PBEsol gives beta-InGaO$_{3}$(1 0 0) (19.1-Å-thick slab) a computed E$_{g}$^dir of 1.745 eV. When bulk InGaO3 (β-Ga2O3 type, C2/m) is measured, the band gap is 3.3 eV (approximate).

HSE06+D3(BJ) predicts that rock-salt lutetium nitride(1 1 0) (10.1-Å-thick slab) has a computed E$_{g}$^dir of 1.616 eV. Experiment gives bulk LuN (Fm-3m) a smallest direct gap of 1.6 eV (optical interband edge).

HSE06@PBE predicts that a 2D sheet of monoclinic silicon disulfide (SiS$_{2}$) (P2$_{1}$/c, #14) (1L) has a computed E$_{g}$^dir of 4.583 eV.

HSEsol predicts that monoclinic ordered Zr$_{0.5}$Ti$_{0.5}$O$_{2}$(0 1 0) (P2$_{1}$/m, #11) (3.8-Å-thick slab) has a computed E$_{g}$^dir of 5.699 eV. When bulk Zr0.5Ti0.5O2 (alloy, Pbcn) is measured, the band gap is 3.65 eV (diffuse reflectance at room temperature).

HSE06@PBE gives the (010) surface of Ta2O5 (Cmmm) (13.1 Å film) a computed E$_{g}$^dir of 3.787 eV. When bulk Ta2O5 (Amm2) is measured, the band gap is 4.0 eV (powder, diffuse reflectance).

PBE predicts that the (001) surface of rock-salt ZnO (Fm-3m) (6.5 Å film) has a computed E$_{g}$^dir of 2.051 eV. In experiments on bulk ZnO (wurtzite, P63mc), the band gap is 3.44 eV (low temperature).

vdW-DF-cx predicts that a (001) film of AgCl (about 11 Å thick, with Li for the outermost Ag) has a computed E$_{g}$^dir of 3.344 eV.

PBEsol+D3 gives zinc-blende aluminum antimonide(1 1 0) (13.1-Å-thick slab) a computed E$_{g}$^dir of 1.132 eV. When bulk AlSb (F-43m) is measured, the smallest direct gap is 2.3 eV (300 K).

HSE06@PBE gives monoclinic LiYO$_{2}$(0 1 0) (P2$_{1}$/c, #14) (6.1-Å-thick slab) a computed E$_{g}$^dir of 4.307 eV.

revPBE+D3 predicts that a film with its surfaces parallel to the (110) planes of aluminum arsenide (AlAs) (≈14 Å thick, As → P substitution at the outermost As sites) has a computed E$_{g}$^dir of 1.361 eV.

PBE predicts that a 2D sheet of 2H-tungsten ditelluride (3-layer stack) has a computed E$_{g}$^dir of 1.050 eV.

HSE06@PBE gives magnesium metasilicate perovskite a computed E$_{g}$^dir of 8.180 eV. As measured, MgSiO3 (enstatite, Pbca) has a band gap of 8.8 eV (300 K, normal-incidence specular reflectance).

HSE06@PBE predicts that the (110) surface of orthorhombic tridymite (SiO2) (C2221) (13.2 Å film) has a computed E$_{g}$^dir of 3.476 eV. In experiments on bulk SiO2 (P42/mnm), the optical gap is 8.75 eV (single crystal, 290 K, optical absorption threshold).

r2SCAN gives orthorhombic ordered Cd$_{0.5}$Zn$_{0.5}$F$_{2}$(0 1 0) (Cmmm, #65) (14.0-Å-thick slab) a computed E$_{g}$^dir of 3.300 eV.

PBE gives tetragonal strontium titanate(1 0 0) (I4/mcm, #140) (5.6-Å-thick slab) a computed E$_{g}$^dir of 3.095 eV. Experimentally, bulk SrTiO3 (I4/mcm) has a band gap of 3.2 eV (single crystal, 4.2 K, spectroscopic ellipsometry).

PBE0@PBE gives trigonal Al2 In1 P3(11$\bar{2}$0) (P3m1, #156) (4.0-Å-thick slab) a computed E$_{g}$^dir of 3.740 eV.